Computed values

BiPb (P4/mmm), (110) surface, 10.0 Å film by r2SCAN+SOC (remark: doubtful) => electronic density of states near the Fermi level (within about 0.2 eV) 0.579 states/eV per atom
L10 NiFe by DFT-PBEsol => electronic density of states near the Fermi level (within about 0.2 eV) 0.604 states/eV per atom, average vF 4.703 10⁵ m/s, largest single-site spin moment (m_max) 2.609 μB; vs experiment: NiFe (alloy, Fm-3m): ordered moment = 2.6 μB (for Fe, neutron diffuse scattering)